{"formula": "rock salt calcium oxide", "xc": "DFT-PBEsol", "lattice constant a [Å]": 4.768, "density [g/cm³]": 3.436, "mean distance to the nearest neighbour [Å]": 2.384, "mean distance from O to its 6 nearest neighbours [Å]": 2.384, "observed": "a = 4.811 Å (cubic), density = 3.4 g/cm³ (lime, cubic)"}
{"formula": "TaV3", "sg": "#225", "xc": "DFT-PBEsol", "bulk modulus [GPa]": 197}
{"formula": "CdZnS2", "sg": "#115", "xc": "PET-MAD-S 1.6 (machine-learned potential)", "mean lattice thermal conductivity at 300 K [W/(m K)]": 13.46, "lattice thermal conductivity across the c axis at 300 K [W/(m K)]": 14.32, "lattice thermal conductivity along the c axis at 300 K [W/(m K)]": 11.73, "mean lattice thermal conductivity at 300 K with a single isotope of each element [W/(m K)]": 14.34}
{"formula": "TaMoCS", "sg": "#156", "xc": "DFT-PBEsol", "remark": "without LO-TO splitting", "highest zone-center phonon [cm⁻¹]": 586}
{"formula": "ScInN2", "sg": "#166", "xc": "DFT-PBE", "calculated smallest direct gap [eV]": 2.604}
{"formula": "NiSi2", "sg": "Fm-3m", "case": "at 8 GPa", "xc": "DFT-r2SCAN", "phonon-limited resistivity at 300 K [μΩ cm]": 11.0, "observed": "NiSi2 (Fm-3m) at ambient pressure: resistivity = 50 μΩ cm (approximate)"}
{"formula": "shandite-type Ni3Sn2S2", "xc": "DFT-PBEsol", "formation energy [eV per atom]": -0.46}
{"formula": "zinc blende mercury selenide", "xc": "rSCAN", "volume [Å³ per atom]": 29.7, "observed": "volume = 27.98 Å³/atom (diffraction)"}
{"formula": "Hf2TaC3", "sg": "#164", "xc": "DFT-r2SCAN", "remark": "without LO-TO splitting", "highest zone-center phonon [cm⁻¹]": 662}
{"formula": "beryllium fluoride (BeF2)", "sg": "#180", "xc": "SevenNet-0 (machine-learned potential)", "energy relative to the P3121 structure [meV/atom]": 0.24}
{"formula": "B3 aluminum antimonide", "case": "external pressure of 6 GPa", "xc": "DFT-HSE06", "calculated band gap [eV]": 1.54, "observed": "AlSb (F-43m) at ambient pressure: band gap = 1.62 eV (300 K)"}
{"formula": "HfNb3B8", "sg": "#191", "xc": "PET-OMAD-S (machine-learned potential)", "elastic Debye temperature [K]": 761.4}